Computed values

LiBa2V2Ge in Fddd was studied in GGA-PBE, where its lattice constant a equals 7.844 Å, its b equals 16.22 Å and its cell length c equals 21.50 Å.

Within r²SCAN, 3C-GeC is found to have a G_VRH of 161.2 GPa, an E_VRH of 376.0 GPa, an elastic constant C11 of 338.4 GPa, an elastic constant C12 of 112.4 GPa and an elastic constant C44 of 204.6 GPa.

Within MEAM (force field), ω-Ti is found to have an elastic constant C44 of 34.46 GPa, a VRH Poisson's ratio of 0.327, a polycrystalline longitudinal sound velocity of 6.026 km s⁻¹, a vt (polycrystal) of 3.054 km s⁻¹ and a θD^el of 392.9 K. Experiment gives it a C44 of 70.5 GPa (300 K, measured polycrystal stiffness). Experiment gives Ti (P63/mmc) a longitudinal speed of sound of 6170 m/s (293 K). Experiment gives Ti (hcp, P63/mmc) a Debye temperature of 420 K (determined near 4 K). Experiment gives Ti (phase not stated) a transverse speed of sound of 3125 m/s, or 3.125 km/s (polycrystal, 293 K, isotropic, unbounded solid). Experiment gives Ti (α hcp, P63/mmc) a Poisson's ratio of 0.32.

Within GGA-PBEsol, Pb2HgSn2Te5 in P4mm, No. 99 (biaxially strained by -1% in the (001) plane) is found to have a mean atomic volume of 30 Å^3/atom.

Within GGA-PBE, CdZn2O3 in C2, No. 5 is found to have a mean atomic volume of 14 Å^3/atom.

Within GGA-PBE, alpha-PbO2-type GeO2 in Pbcn is found to have a theoretical lowest direct band-gap energy E_dir of 1.427 eV. Measurements on GeO2 (rutile, P42/mnm) find a band gap of 4.68 eV (10 K, optical absorption).

Within PBE+U, VWO5 in Pmn21, No. 31 (AFM stacking of FM (001) layers) is found to have a net magnetic moment μ of 0.0 μB per atom.

Within SevenNet-l3i5 (machine-learned potential), Y3CCl5 in P-62m, No. 189 is found to have a heat of formation of -1.2 eV per atom.

CuGaS2 in P63/mmc, No. 194 was studied in GGA-PBEsol, where its mean atomic volume equals 19 Å^3/atom. Experiment gives CuGaS2 (I-42d) a volume of 18.75 Å³/atom (diffraction).

Within GGA-PBE, ZrSi5C6 in P3m1, No. 156 is found to have a mean atomic volume of 11 Å^3/atom.

pyrochlore Y2Ge2O7 (under uniaxial strain of +2.4% in the [111] direction, other dimensions fixed) was studied in r²SCAN, where its conduction-band effective mass equals 0.33 m₀.

Within GGA-PBEsol, Li2SrTaNbO7 in Cmcm, No. 63 is found to have a heat of formation of -2.8 eV per atom.

hcp Sc in P63/mmc, No. 194 was studied in PET-OMAD-S (machine-learned potential) (remark: without LO-TO splitting), where its highest Γ-point phonon frequency equals 190 1/cm. When Sc (P63/mmc) is measured, the highest zone-centre phonon is 230.5 cm⁻¹ (inelastic neutron scattering).

LaCoAl2 in Cmmm (+3% biaxial strain in the (001) plane, other dimensions held) was studied in GGA-PBEsol, where its density of states within about 0.2 eV of the Fermi energy equals 1.010 states/eV per atom, its strain energy equals 21.90 meV/atom and its average of the two in-plane principal stresses (tension taken as positive) equals 5.356 GPa.

Within SCAN, Sr2CuAsO6 in Fm-3m, No. 225 (remark: doubtful: it includes the strain energy of another functional's geometry) is found to have a heat of formation of -2.0 eV per atom.

wurtzite LiCl (+1.6% strain applied along the [0001] axis) was studied in GW (G0W0 from LDA), where its theoretical band-gap energy equals 8.8 eV. In experiments on unstrained LiCl (NaCl structure, Fm-3m), the band gap is 9.4 eV.